Formula  Space group  System  Functional  Remark  Result  observed
NaCuMgSiS4  Pc, No. 7  -  DD-RSH-CAM with spin-orbit coupling  -  calculated lowest direct band-to-band transition energy minus band gap in DD-RSH-CAM 0.18 eV  -
Pd2CuSn  P4/mmm, No. 123  -  r2SCAN meta-GGA  -  V/N 15.3 Å³ per atom  -
RbTi4Ge4Te4  Cmmm, No. 65  -  r2SCAN meta-GGA  -  V/N 25.1 Å³ per atom  -
Ba2CuUO6  I4/m, No. 87  temperature: 300  r2SCAN+U  without scattering by spins  largest principal value of the r2SCAN+U BTE lattice thermal conductivity tensor at 300 K 2.30 W/mK; average κL at 300 K without isotope scattering (r2SCAN+U, phonon BTE) 2.17 W/mK; κph,a (300 K, r2SCAN+U BTE) 2.30 W/mK; κ_lat,b (300 K, BTE, r²SCAN+U) 2.30 W/mK; r²SCAN+U Boltzmann transport lattice thermal conductivity κ_lat along [001] at 300 K 1.88 W/mK  -
MgTi2N3  Immm, No. 71  -  r2SCAN meta-GGA  -  rigidity modulus 196 GPa; Young's modulus E 465 GPa  -
Ti3ON3  I-43m, No. 217  -  r2SCAN meta-GGA  -  net magnetic moment μ 0.00 μB per atom  -
NaCu3HfSe4  P-43m, No. 215  -  HSE06 hybrid DFT  -  net magnetic moment μ 0.00 μB per atom  -
BaHf(BO3)2  R-3, No. 148  -  HSE06 hybrid DFT  -  calculated Eg (direct) 6.60 eV  -
Zr3BeSiB4  P-6, No. 174  -  r2SCAN meta-GGA  -  ΔEf -0.86 eV/atom  -
CaGeTe2  R-3m  -  r2SCAN+rVV10  -  total (electronic + ionic) dielectric constant 68.9  -
K2LiVO4  P2_1, No. 4  -  r2SCAN meta-GGA  -  bulk modulus 39 GPa  -
Cu2AsPS2  P31  (0001) surface  r2SCAN meta-GGA  may be polar  surface energy γ 0.49 J/m2  -
(120) Al4SbAs3 surface  Pmn2_1, No. 31  -  r2SCAN+rVV10  -  surface energy γ 0.82 J/m2  -
Ag2NiSnO4  P2/m, No. 10  -  r2SCAN+U  -  crystallographic density Dx 7.18 g/cm^3; formation energy with respect to competing phases -34 meV atom⁻¹  -
DyMnB4  Pbam, No. 55  double counting: fixed, bands: r2scan, kelvin: 600  r2SCAN+DMFT at 600 K with a fixed double counting  with mostly assumed scattering  κe(600 K) from paramagnetic DMFT 6.9 W/mK  -
germanium monoxide  R3, No. 146  -  Meep, on r2SCAN with the gap of HSE06  -  polarization extinction ratio (PER) of the wire grid at 248 nm 33.6 dB; TM transmittance of the wire-grid polarizer at 248 nm 45 %  -
HgNb2O6  Pbcn  -  r2SCAN meta-GGA  -  net magnetic moment μ 0.00 μB per atom  -
calcium metavanadate  Pbcn, No. 60  -  r2SCAN+U  -  bulk modulus 111 GPa  CaV2O6 (C2/m): bulk modulus 49.1 GPa (powder, high-pressure synchrotron X-ray diffraction)
TaW4SiB2  I4/mcm, No. 140  -  r2SCAN meta-GGA  -  bulk modulus 308 GPa  -
double perovskite Sr2CdTeO6  -  -  r2SCAN meta-GGA  -  crystallographic density Dx 6.18 g/cm^3; formation energy with respect to competing phases -30 meV atom⁻¹; cohesive energy per atom 4.57 eV/atom  -
NiGeTe  P2_13, No. 198  -  r2SCAN meta-GGA  -  V/N 18.6 Å³ per atom  -
Y2W3O12  Pbcn  -  r2SCAN0  -  calculated Eg (direct) 6.99 eV; crystallographic density Dx 5.34 g/cm^3; formation energy with respect to competing phases 41 meV atom⁻¹  -
post-perovskite CaPtO3  -  -  HSE06 hybrid DFT  -  calculated electronic band gap 3.17 eV  -
Li2In3Ge3  Imm2, No. 44  -  r2SCAN meta-GGA  -  ΔEf -0.21 eV/atom  -